## Zr2TaNbO8F2 (P2), +2.25% biaxial strain in the (001) plane, other dimensions held
DFT (LDA) results
calculated minimum direct band gap: 3.230 eV

## Si2GeP4 (Imma)
MACE-MPA-0 (machine-learned potential) results
Hill shear modulus: 29.98 GPa
Young's modulus (Voigt–Reuss–Hill average): 81.83 GPa
highest phonon frequency at q = 0 for the cell used in the calculation: 403.1 1/cm
ΔE_mix vs. Fd-3m Ge3P4 and Fd-3m Si3P4: 25.05 meV per atom
Hill-averaged Poisson ratio: 0.365
polycrystalline longitudinal elastic wave velocity vl: 6.507 km/s

## Si3Ge7 (R3m), +2% biaxial strain in the (0001) plane
GFN1-xTB (tight binding) results
volume per atom: 24.2 A^3/atom

## PtZn3 (I4/mmm)
DFT (LDA) results
resistivity–mean free path product in the basal plane: 9.661 10⁻¹⁶ Ω m²
out-of-plane (c-axis) ρλ product: 15.81 10⁻¹⁶ Ω m²

## TiNbVBi (No. 139), +0.5% biaxial strain in the (100) plane
DFT (PBEsol) results
electronic density of states near the Fermi level (within about 0.2 eV): 0.750 states/eV per atom
E_strain: 0.606 meV per atom
half-trace of the in-plane stress tensor (compression negative): 1.122 GPa

## ordered Ta0.5Nb0.5RhPtZn (No. 21)
hybrid DFT (HSE06) results
Debye temperature derived from elastic moduli: 353.1 K

## HfTe2 (No. 186), at 6 GPa
DFT (r2SCAN) results
electronic density of states near the Fermi level (within about 0.2 eV): 0.278 states/eV per atom

## BaMg2Cu2 (No. 139)
DFT (PBEsol) results
elastic stiffness constant C33: 63.95 GPa
elastic stiffness constant C44: 19.95 GPa
Hill-averaged Poisson ratio: 0.315
polycrystalline longitudinal elastic wave velocity vl: 3.786 km/s
polycrystalline shear wave velocity: 1.968 km/s
Debye temperature derived from elastic moduli: 231.5 K

## Hf2ZrVN4 (Pmmm)
SevenNet-l3i5 (machine-learned potential) results
formation energy per atom: -1.55 eV/atom

## Ta4NbMo2 (No. 65)
DFT (r2SCAN) results
volume per atom: 17.8 A^3/atom

## V2MoPd (No. 129), on the lattice of V2MoAu
DFT (r2SCAN) results
electronic density of states near the Fermi level (within about 0.2 eV): 0.733 states/eV per atom

## Co2N (No. 58)
DFT (LDA) results
volume per atom: 8.6 A^3/atom
expt.: volume 9.52 Å³/atom (diffraction)